Calculated properties

formula	space group	case	method	remark	result	measured
Al3Ga4As6Sb	Cm	neutral V(Al) (site 1 of 3), supercell size: 56 atoms, reference: pure elements	LDA	doubtful: it includes the strain energy of another functional's geometry	E_form 3.1 eV	-
Sc2S3	C2/c	P substituting for S (site 1 of 2), 1 in 30	PBEsol	-	calculated max. energy gap near EF 0.387 eV; calculated energy gap between occupied and unoccupied states 0.387 eV	Sc2S3 (Fddd): optical gap = 2.53 eV (at an unstated temperature, by diffuse reflectance, on a powder)
W3NbS7Se	Cm	-	HISS	-	density of states within about 0.4 eV of the Fermi energy 0.194 states/eV per atom	-
Mn2CoAl2B2	Cmmm	Ni substituting for Co, 1 in 5	HISS	-	density of states within about 0.4 eV of the Fermi energy 0.203 states/eV per atom; spin polarisation in the vicinity of the Fermi level -21.16 %; total spin magnetic moment of the cell 13.64 Bohr magnetons; largest local magnetic moment (spin contribution) 1.219 Bohr magnetons	-
Ga2Nb2Hf (100) surface	P4/mbm	17.5 Å thick layer	HISS	doubtful: it includes the strain energy of another functional's geometry	surface formation energy 2.8 J/m²	-
Cu4Pt5	P1	-	HSE06	-	density of states within about 0.4 eV of the Fermi energy 0.530 states/eV per atom	-
cubic SnTe	-	Rh(Sn), 1 of 16 replaced	PBEsol+SOC	-	largest local magnetic moment (spin contribution) 0.364 Bohr magnetons; magnitude of the largest atomic orbital magnetic moment 0.045 Bohr magnetons	-
Cu4PtLa	F-43m	-	OFR2	-	density of states within about 0.4 eV of the Fermi energy 0.463 states/eV per atom	-
ZnCu2Cl4	I-42m	-	PET-OMat-S (machine-learned potential)	-	bulk modulus B 22 GPa	-
TaGe2	P3212	neutral V(Ge), 27-site supercell, μ_Ge at the Ge-rich limit	PBEsol	-	E_form 1.6 eV	-
RhCa2	I4/mcm	neutral V(Rh), 24-site supercell, μ_Ca at the Ca-rich limit	PBEsol	-	E_form 0.1 eV	-
Mn2MgP2O8F2	P1	neutral V(Mn) (site 2 of 2), calculated in a cell of 30 atoms	HSE06	-	calculated max. energy gap near EF 1.338 eV; calculated energy gap between occupied and unoccupied states 1.338 eV; total spin magnetic moment of the cell 9 Bohr magnetons; largest local magnetic moment (spin contribution) 2.803 Bohr magnetons	-